Calculated properties

compound & symmetry & case & functional & remark & result & experiment \\
\hline
RuAu & P-3m1 & - & r2SCAN & - & D(E) averaged from about 0.2 eV below to about 0.2 eV above E$_{F}$ 0.740 states/eV per atom; average Fermi velocity 4.962 10⁵ m/s; orientationally averaged unscreened plasma frequency 6.160 eV; ħω_p,ab 7.047 eV; unscreened plasma frequency along c 3.811 eV; ρ × λ (directional average) 7.880 10⁻¹⁶ Ω m² & - \\
A15 Zr$_{3}$Au & - & - & EAM (force field) & - & mean atomic volume 23.0 Å³/atom & volume 20.64 Å³/atom (diffraction) \\
In2AlPTe3 & Cm & - & LDA & - & heat of formation -0.32 eV atom⁻¹ & - \\
intermetallic LaRh$_{2}$Cu$_{4}$ & I4/mmm & - & r2SCAN-L & - & heat of formation -0.20 eV atom⁻¹ & - \\
Sr$_{3}$Sc$_{2}$O$_{5}$Te & P4/mmm & - & PBEsol & - & bulk modulus 89 GPa & - \\
PtNi2Ge4 & R-3m & - & LDA & - & heat of formation -0.37 eV atom⁻¹ & - \\
BaSrCa$_{2}$Zn$_{2}$Te$_{6}$ & Amm2 & - & LDA & - & calculated band gap 1.40 eV & - \\
niobium molybdenum silicide (NbMoSi) & Fmmm & - & r2SCAN & - & electron-phonon interaction constant lambda 0.769; electron mean free path λ (300 K) 2.670 nm & - \\
silver copper silicide (AgCu$_{6}$Si) & P$\bar{6}$m2 & - & PBEsol & - & electrical resistivity at 300 K 7.5 μΩ cm & - \\
HfSnPtSe6 & R3 & - & rVV10 & without LO-TO splitting & highest phonon wavenumber at q = 0 (without LO–TO splitting) 208 cm⁻¹ & - \\
CsLuTeSe & R3m & - & PBEsol & - & electron effective mass 0.42 mₑ & - \\
cadmium platinum tin oxide (CdPtSn$_{2}$O$_{6}$) & Cmmm & +1.5% uniaxial strain along [001], other dimensions held & MACE-MPA-0 (machine-learned potential) & - & lowest optical phonon frequency at Γ (imaginary shown as negative) 51.11 cm⁻¹ & - \\
Y4Pt3Pd & P4/mmm & - & r2SCAN & - & phonon contribution to the basal-plane electrical resistivity at 300 K 12.01 μΩ cm; e-ph resistivity at 300 K (I ∥ c) 11.54 μΩ cm; electron-phonon interaction constant lambda 0.382; electron mean free path λ (300 K) 8.608 nm & - \\
magnesium titanium oxide (MgTiO$_{3}$) & R32 & - & r2SCAN & - & density 3.727 g/cm³; nearest-neighbor distance averaged over all atoms 1.972 Å; unit-cell parameter a 5.032 Å; c-axis length 14.65 Å; mean distance between the titanium site and the 6 closest atoms 2.011 Å & MgTiO3 (geikielite, R-3): density 3.895 g/cm³ \\
Ga$_{2}$AlP$_{2}$As & Imm2 & +3% biaxial strain in the (010) plane, other dimensions held & r2SCAN & - & nearest-neighbor distance averaged over all atoms 2.413 Å; minimum first-shell coordination distance d$_{min}$ of As 2.487 Å; longest As–neighbour distance in the first coordination sphere 2.489 Å & - \\
beta-MoB & - & - & optB88-vdW & - & D(E) averaged from about 0.2 eV below to about 0.2 eV above E$_{F}$ 0.464 states/eV per atom; average Fermi velocity 5.659 10⁵ m/s & - \\